formula; symmetry; case; method; computed direct gap Eg,dir [eV]; expt.
monoclinic In3GaAl2N6; Cm, #8; under uniaxial strain of -3% in the [100] direction; PBEsol; 0.621; -
K2PdC2; P-3m1; -0.75% biaxial strain in the (10-10) plane; PBE; 1.274; unstrained K2PdC2 (P-3m1): smallest direct gap = 2.55 eV (powder, diffuse reflectance)
rhombohedral Al2PSb; R3m, #160; (0001) plane strained biaxially by -2%; HSE06@PBE; 1.126; -
monoclinic GeSiO4; P2_1/c, #14; uniaxially strained by +2.25% along [001], zero transverse strain; r2SCAN; 3.604; -
rhombohedral Sc3GaO6; R3, #146; -; PBE0; 7.212; -
Sc5Al2N7; C2/m; -; PBE; 1.296; -
orthorhombic SnZrTi2O8; Pmm2, #25; -; PBE; 2.390; -
orthorhombic ZnSiO3; Ibam, #72; starting from the C2/c structure; PBEsol; 3.486; -
BSb; -; freestanding sheet; PBE; 0.343; -
W4SSe7; P3m1; +2.4% biaxial strain in the (0001) plane, other dimensions held; rev-vdW-DF2; 0.790; -
alpha-quartz BeF2; P3_121, #152; strained +2.25% in shear between [11-20] and [0001]; HSE06@PBE; 10.59; -
orthorhombic SiC; Imm2, #44; -; PBE+D3(BJ); 1.132; SiC (3C, F-43m): smallest direct gap = 6.0 eV (298 K)
tetragonal NaGaSe2; I4/mcm, #140; -; HSE06@PBE; 2.578; -
trigonal InGaP2; P3m1, #156; under uniaxial strain of +0.8% in the [0001] direction; PBE0@PBE; 2.236; unstrained Ga0.5In0.5P (alloy, F-43m): band gap = 1.92 eV (298 K, totally disordered alloy, near 1:1 Ga:In)
SrPbSn2O6; P4/mmm; -; r2SCAN; 3.118; -
trigonal ZrHf2S4Se2; P3m1, #156; +1% biaxial (0001) strain at constant perpendicular cell length; PBE+D3(BJ); 1.235; -